[DFT (r2SCAN)] rock salt LiBr: heat of formation = -1.7 eV per atom [experiment: formation enthalpy = -83.9 kcal/mol (NaCl type, 298 K)]
[BEEF-vdW] 1T-NiTe2 (space group P-3m1): volume = 24 A^3/atom [experiment: volume = 22.94 Å³/atom (diffraction)]
[SCAN] BaB6 (space group Pm-3m): lattice parameter a = 4.257 Å [experiment: a = 4.268 Å (cubic hexaboride)]
[HSE06+D3] β-LiAl (space group Fd-3m): volume = 15 A^3/atom
[r2SCAN+rVV10] F4 Sn1 (space group I4/mmm): volume = 13 A^3/atom [experiment: volume = 13.01 Å³/atom (diffraction)]
[DFT (LDA)] CrOCl (space group Pmmn): lattice parameter a = 3.083 Å, b-axis length = 3.795 Å, length of lattice vector c = 7.504 Å [experiment: a = 3.179 Å (on the paper's own axes)]
[revPBE+D3] Ag1 Al1 Te2 (space group I-42d): heat of formation = -0.2 eV per atom
[vdW-DF-cx] B6O (space group R-3m): lattice parameter a = 5.390 Å, length of lattice vector c = 12.306 Å [experiment: a = 5.367, c = 12.325 Å]